DFT results

1. LaBiInGaO6 in Pc: HSE computed smallest direct band-gap energy E_g,dir 4.44 eV, computed band gap with SOC 3.64 eV, mass density 8.10 g/cc, energy above the convex hull of competing phases 90 meV/atom
2. Zn2GaO2N in #36: a calculation of effective masses (r2SCAN on HSE06's structure, without spin-orbit coupling) absolute CBM offset between spin channels 0.00 eV, energy separation to the next conduction band at the CBM 3.92 eV, minimum splitting between the top two valence bands near the VBM 0.00 eV, hole effective mass in the lightest direction 1.56 m_0, maximum eigenvalue of the hole effective-mass tensor 2.74 m_0, splitting between the spin-up and spin-down valence band maxima 0.00 eV
3. CuNbF8 in #12: r2SCAN+rVV10 ΔH_f -2.67 eV per atom
4. InGaO3 in Pna21: r²SCAN volume 11.9 Å³ per atom [experimental value: InGaO3 (P63/mmc): volume 11.42 Å³/atom (diffraction)]
5. HgZn2GaAsSe3 in Pmm2: r2SCAN+rVV10 volume 23.9 Å³ per atom
6. NaAgF4 in #140: HSE computed electronic band gap 3.39 eV
7. LiCuO2 in R-3m: r2SCAN+U+rVV10 volume 8.5 Å³ per atom
8. Na3MnO4 in #31, (1 1 0) facet: r²SCAN VBM depth below vacuum 3.49 eV
9. SrZr3N4 in C2/m: r²SCAN volume 13.2 Å³ per atom
10. RbBaZrNbO6 in P4/nmm: r²SCAN total magnetic moment per atom 0.00 μB/atom
11. Sr8NiFe6RhO24 in P4/mmm: r²SCAN mass density 5.82 g/cc, energy above the convex hull of competing phases 15 meV/atom, Fermi-level density of states 0.18 per eV per atom
12. AlTiSbO6 in #102: HSE computed electronic band gap 3.36 eV